Calculated properties

half-Heusler TiNiSi | MACE-MPA-0+D3(BJ) (machine-learned potential) | average volume per atom: 13.9 A^3/atom; vs experiment: TiNiSi (Pnma): volume 13.19 Å³/atom (diffraction)
ZrTaC₂ in P4/mmm | GGA-PBE | average volume per atom: 12.0 A^3/atom
CsKAgInBr₆ in F4̄3m | r²SCAN | average volume per atom: 33.3 A^3/atom
NaCl-type InTe | PBE+D3(BJ) | average volume per atom: 29.6 A^3/atom; vs experiment: volume 29.22 Å³/atom (diffraction)
Ni3Ga4 in C2/m | PET-OMat-S (machine-learned potential) | average volume per atom: 14.6 A^3/atom; vs experiment: Ni3Ga4 (Ia-3d): volume 13.27 Å³/atom (diffraction)
WMo₆ in C2/m | PET-OMat-S (machine-learned potential) | average volume per atom: 15.8 A^3/atom
tetradymite-type Bi2Te2Se in R-3m | PET-OMat-S+D3(BJ) (machine-learned potential) | average volume per atom: 31.6 A^3/atom
Ga₄AlAs₅ in Cm | GGA-PBE | average volume per atom: 23.7 A^3/atom
Nb₃V₃Ga₂ in R32 | SevenNet-0 (machine-learned potential) | average volume per atom: 15.7 A^3/atom
InGaS3 in R3c | GGA-PBEsol | average volume per atom: 19.8 A^3/atom
Zr₂SiGe in Pmn2₁ | r2SCAN+D3(BJ) | average volume per atom: 17.9 A^3/atom
Mg5Cd2Se7 in Immm | LDA | average volume per atom: 20.7 A^3/atom